First-principles data

At the DFT-PBEsol level, Rb₂SbF₅ [Cmcm, orthorhombic] shows a me* of 1.06 m_e.

At the hybrid DFT (HSE06) level, CuAl2-type Ta₂Ni [I4/mcm, tetragonal] ((001)-plane biaxial strain: +3%, cell clamped out of plane) (remark: without LO-TO splitting) shows a highest Γ-point phonon frequency of 337 1/cm.

According to MVS, YAgSeS [Cm] has a mh* (harmonic average over directions) of 0.485 m_e.

According to DFT-PBEsol, the La-Ni-Cu compound LaNi₃Cu₂ [P6/mmm, hexagonal] ((0001) plane strained biaxially by -2.4%) (remark: without LO-TO splitting) has a highest Γ-point phonon frequency of 301 1/cm.

According to SCAN0, AlAsO₄ [Cmcm, orthorhombic] has a theoretical smallest direct gap of 6.192 eV.

At the DFT-PBEsol level, RbScTe2 [R-3m] (-1% uniaxial strain along [1-100]) shows a V/N of 32.7 Å³ per atom.

According to Stillinger-Weber (force field), Cd₅Hg₂S₆Se [Imm2, orthorhombic] has a lowest zone-centre optic mode frequency (negative when imaginary) of 40.10 1/cm.

At the hybrid DFT (HSE06) level, AgAuC₂N₂S₂ [Pmn2₁, orthorhombic] (remark: doubtful) shows a mh* (harmonic average over directions) of 0.520 m_e.

According to hybrid DFT (HSE06), indium aluminum sulfide (InAlS₂) [I4/mcm, tetragonal] has a bulk modulus K of 38 GPa.

At the hybrid DFT (HSE06) level, HfNiAs [P63/mmc] shows a V/N of 15.5 Å³ per atom.

According to DFT (r2SCAN), indium gallium aluminum phosphide (InGa₄Al₂P₇) [R3m, rhombohedral] has a mh* (harmonic average over directions) of 0.368 m_e.

At the rev-vdW-DF2 level, barium zinc silicide (BaZn₃Si) [I4mm, tetragonal] shows a mean density of states in a window of roughly ±0.2 eV centred on EF of 0.400 states/eV per atom.

At the DFT-PBEsol level, B₄Al₂PSb₅ [P3m1, trigonal] shows a Debye temperature from elastic wave velocities of 382.6 K.

At the DFT (LDA) level, indium bismuth oxide (InBiO₄) [Cmmm, orthorhombic] shows a formation energy from the elements of -1.41 eV per atom.

At the SevenNet-l3i5 (machine-learned potential) level, potassium iridium telluride (KIrTe₂) [P-3m1, trigonal] shows a bulk modulus K of 43 GPa.

At the LAK level, the Ag-Sc-Zr compound AgScZr₂ [P4mm, tetragonal] shows a mean density of states in a window of roughly ±0.2 eV centred on EF of 1.254 states/eV per atom and an average Fermi velocity of 2.206 10⁵ m/s.

According to hybrid DFT (HSE06), WPtRh [P4/nmm] has a mean density of states in a window of roughly ±0.2 eV centred on EF of 0.595 states/eV per atom.

At the DFT (r2SCAN) level, Ti₂W₂CN [Imm2, orthorhombic] shows a mean density of states in a window of roughly ±0.2 eV centred on EF of 0.609 states/eV per atom, a ħω_p (directional average) of 4.310 eV and a ρ0λ averaged over transport directions of 10.55 10⁻¹⁶ Ω m².

At the vdW-DF-cx level, Al₃GaN₂As₂ [Amm2, orthorhombic] shows a V/N of 16.3 Å³ per atom.

At the DFT (LDA) level, LaAlGe [P-6m2] shows a theoretical Eg of 0.00 eV. Measurements on LaAlGe (body-centred tetragonal, LaPtSi type, I41md) find a band gap of 0 eV (metallic, no gap).

At the SevenNet-0 (machine-learned potential) level, barium germanide (BaGe₂) [P-3m1, trigonal] shows a V/N of 28.9 Å³ per atom. Experiment gives BaGe2 (I41/amd) a volume of 27.93 Å³/atom (diffraction).

According to hybrid DFT (HSE06), niobium tungsten oxide (Nb₃WO₈) [Pm-3m, cubic] has a lowest zone-centre optic mode frequency (negative when imaginary) of -426.4 1/cm.

At the DFT (r2SCAN) level, magnesium cadmium telluride (MgCdTe₂) [P-4m2, tetragonal] shows a highest zone-center phonon frequency of the computed cell of 255.7 1/cm and an enthalpy of mixing ΔH_mix from the F-43m end members CdTe and MgTe of 2.075 meV per atom.

At the DFT-PBEsol level, WNiCuAl [F-43m] shows a V/N of 12.9 Å³ per atom.